- Lu5Si3 (P63/mcm): revPBE+D3 mean atomic volume 21.4 Å³/atom; vs experiment: volume 22.35 Å³/atom (diffraction)
- KBH4 (potassium tetrahydroborate) (P42/nmc): PBEsol mean atomic volume 11.7 Å³/atom; vs experiment: volume 12.01 Å³/atom (diffraction)
- Nb2CuTl3Se12 (P21/c): PBEsol mean atomic volume 25.8 Å³/atom; vs experiment: volume 26.09 Å³/atom (175 K, diffraction)
- orthorhombic CsPbBr3 (Pnma): vdW-DF-cx mean atomic volume 39.3 Å³/atom; vs experiment: volume 39.83 Å³/atom (diffraction)
- Pt (platinum) (Fm-3m): PBEsol, at 300 K with vibrations, on the crystal relaxed again in that mean atomic volume 15.2 Å³/atom; vs experiment: volume 15.09 Å³/atom (diffraction)
- CrCl2 (Pnnm): revPBE (remark: it relaxed far from the starting structure) mean atomic volume 44.2 Å³/atom; vs experiment: volume 22.88 Å³/atom (diffraction)
- A15 Nb3Sn (Pm-3n): PBE mean atomic volume 18.8 Å³/atom; vs experiment: volume 18.49 Å³/atom (diffraction)
- calcium metagermanate perovskite (Pnma): rev-vdW-DF2 mean atomic volume 10.6 Å³/atom; vs experiment: volume 10.32 Å³/atom (diffraction)
- CsVO3 (caesium metavanadate) (Pbcm): PBE+D3 mean atomic volume 19.5 Å³/atom; vs experiment: volume 19.11 Å³/atom (diffraction)
- ZrGeTe4 (Cmc21): r²SCANh mean atomic volume 31.4 Å³/atom; vs experiment: volume 29.04 Å³/atom (150 K, diffraction)
- GaTi2N MAX phase: SCAN mean atomic volume 12.8 Å³/atom
- USi2 (I41/amd): vdW-DF3-opt2 mean atomic volume 17.8 Å³/atom; vs experiment: volume 18.14 Å³/atom (diffraction)
- LaAu (Pnma): r²SCANh mean atomic volume 27.7 Å³/atom
- InSmBa2Se5 (Cmc21): HSE06+D3 mean atomic volume 28.7 Å³/atom; vs experiment: volume 29.67 Å³/atom (153 K, diffraction)
- WOCl4 (tungsten(VI) oxytetrachloride) (I4): HSE06 mean atomic volume 30.5 Å³/atom; vs experiment: volume 23.94 Å³/atom (diffraction)
- Bi4GeTe7 (P-3m1): r²SCAN0 mean atomic volume 34.4 Å³/atom
- Ta2Tl4S11 (P-1): HSEsol mean atomic volume 25.7 Å³/atom; vs experiment: volume 25.74 Å³/atom (diffraction)
- Sc2Cu2Sr3O5S2 (I4/mmm): r²SCAN+D4 mean atomic volume 15.2 Å³/atom; vs experiment: volume 15.42 Å³/atom (diffraction)
- AlB2-type HfB2 (P6/mmm): BLYP mean atomic volume 10.2 Å³/atom; vs experiment: volume 9.90 Å³/atom (diffraction)
- Cr2Ca3Si3O12 garnet: r²SCANh mean atomic volume 10.7 Å³/atom; vs experiment: volume 10.79 Å³/atom (diffraction)
- ZnAs2 (zinc diarsenide) (P21/c): revPBE+D3 mean atomic volume 22.7 Å³/atom; vs experiment: volume 23.29 Å³/atom (diffraction)
- Sb5O7I (P21/c): BLYP (remark: it relaxed far from the starting structure) mean atomic volume 25.1 Å³/atom; vs experiment: volume 19.20 Å³/atom (diffraction)
- cadmium tin phosphide chalcopyrite: HSE06 mean atomic volume 25.5 Å³/atom
- D03 trimanganese silicide: revTPSS mean atomic volume 10.9 Å³/atom; vs experiment: volume 11.67 Å³/atom (diffraction)